DFT results

YMo2N5 (space group C2)
functional: r²SCAN+rVV10
mean atomic volume: 10.7 Å³ per atom

BaZrSe3 (space group Pnma)
functional: an optimally tuned hybrid (PBE-based)
tuned fraction of short-range exact exchange: 30.9 %
quadratic spread of the Wannier function used to tune the functional: 2.94 Å²

CoBr2 (space group Pna21)
functional: DFT-HSE06
calculated E_g^dir: 4.11 eV
mass density: 3.67 g/cc
signed distance to the hull of all other phases (positive above): 8 meV/atom
lab value: CoBr2 (P-3m1): band gap = 3.0 eV (film, 1 layer, scanning tunnelling spectroscopy); CoBr2 (hexagonal, P-3m1): density = 4.91 g/cm³ (298 K)

Cr2Mn3H5 (space group C2/m)
functional: DFT-r2SCAN
maximum magnetic moment on an individual atom: 2.25 μ_B
μ_0M_s: 0.00 T
unsigned degree of spin polarisation at E_F: 0.00 %

SiO (space group C2)
functional: DFT-r2SCAN
formation energy per atom: -2.21 eV per atom
lab value: SiO (amorphous): formation enthalpy = -445.6 kJ/mol (298 K)

Mn3AlAs3 (space group C2221)
functional: r²SCAN+rVV10
calculated E_g^dir: 0.63 eV

TlFeTe2 (space group P21/c)
functional: DFT-HSE06
formation energy per atom: -0.27 eV per atom

Co4Ni4Pd (space group I4/mmm), double counting: fixed, bands: r2scan, kelvin: 600
functional: r²SCAN+DMFT at 600 K with a fixed double counting, paramagnetic
energy gap from paramagnetic DMFT: 0.0 eV
DMFT long-time local moment along one axis in the paramagnetic state, maximum over sites: 0.87 μ_B
maximum instantaneous local moment along a single axis (DMFT): 1.62 μ_B

BiOsO4 (space group Cmcm)
functional: DFT-HSE06
net magnetization: 0.00 μB/atom

SrSn2Bi2As2 (space group R-3m)
functional: DFT-r2SCAN
bulk elastic modulus: 34 GPa

Y2MnBBi (space group Cm)
functional: r²SCAN+rVV10
remark: the magnetic order is undecided
maximum magnetic moment on an individual atom: 3.69 μ_B
μ_0M_s: 0.12 T
unsigned degree of spin polarisation at E_F: 5 %
energy of the lowest non-ferromagnetic order relative to the ferromagnetic state: -27 meV per magnetic atom

LiMnBi (space group P4/nmm)
functional: DFT-r2SCAN
net magnetization: 0.00 μB/atom

hexagonal Mn3Ge (space group P63/mmc), (20-21) surface
functional: DFT-r2SCAN
E_vac − E_F: 4.21 eV

BiFe2SbO8 (space group P2)
functional: r²SCAN+U
formation energy per atom: -1.47 eV per atom

NaV4O8 (space group C2/m), element: Na
functional: r²SCAN+U
average sodium binding energy: 2.59 eV
average voltage for full Na extraction: 2.59 V
relative volume increase over the lattice with all sodium extracted: 2.5 %
energy above the convex hull of competing phases for the host emptied of all sodium: -13 meV/atom
maximum lattice strain upon complete sodium deintercalation: 1.8 %

ZnNi2ZrO5 (space group Pmma)
functional: r²SCAN+U
formation energy per atom: -2.14 eV per atom

pyrochlore Mn2Sc2O7
functional: DFT-r2SCAN
bulk elastic modulus: 230 GPa

HfMoRu (space group P21/m)
functional: DFT-r2SCAN
mean atomic volume: 16.4 Å³ per atom

BaYGe2 (space group Cmcm), compare: mixture
functional: BEEF-vdW
energy of formation ΔE_f at the BEEF-vdW level: -0.692 eV per atom
σ(ΔE_f) over the BEEF-vdW ensemble: 0.112 eV per atom
spread in the energy relative to the mixture of competing phases: 22 meV/atom
ensemble fraction with E < E(competing-phase mixture): 1 %

LiAgSn2F10·2H2O (space group P1)
functional: DFT-r2SCAN
modulus of rigidity: 11 GPa
Young's modulus: 28 GPa

KNa2Sb (space group Fm-3m)
functional: a fit to the RPA's screening (on r²SCAN's bands)
inverse screening length μ: 1.05 Å⁻¹

KNiO2 (space group C2/m)
functional: DFT-r2SCAN
mean atomic volume: 11.7 Å³ per atom

ScIn3O6 (space group P-1)
functional: DFT-r2SCAN
formation energy per atom: -2.34 eV per atom

KSnNb2N5 (space group Pnma), spin-unpolarized
functional: DFT-r2SCAN
formation energy per atom: -0.69 eV per atom

CuBeO2 (space group P42/mmc)
functional: r²SCAN+U
mass density: 4.98 g/cc
signed distance to the hull of all other phases (positive above): 30 meV/atom

Cu2Be2O5 (space group Pca21)
functional: DFT-r2SCAN
net magnetization: 0.03 μB/atom

Ba2LuO3(O2) (space group P21/c)
functional: DFT-r2SCAN
formation energy per atom: -2.68 eV per atom

CdPo (space group Pnnm), (010) surface
functional: DFT-PBEsol
surface energy σ: 0.15 J/m^2

FeCo3 (space group Immm)
functional: DFT-r2SCAN
bulk elastic modulus: 202 GPa

FeCr2O4 (space group I41/amd)
functional: r²SCAN+U+rVV10
net magnetization: 0.29 μB/atom
lab value: FeCr2O4 (spinel, Fd-3m): saturation moment per atom = 0.12 μB (4.2 K, at 10 kOe)

TiCr2Ir3 (space group P42/mcm)
functional: DFT-r2SCAN
net magnetization: 0.00 μB/atom

CuNiF8 (space group C2)
functional: DFT-r2SCAN
net magnetization: 0.10 μB/atom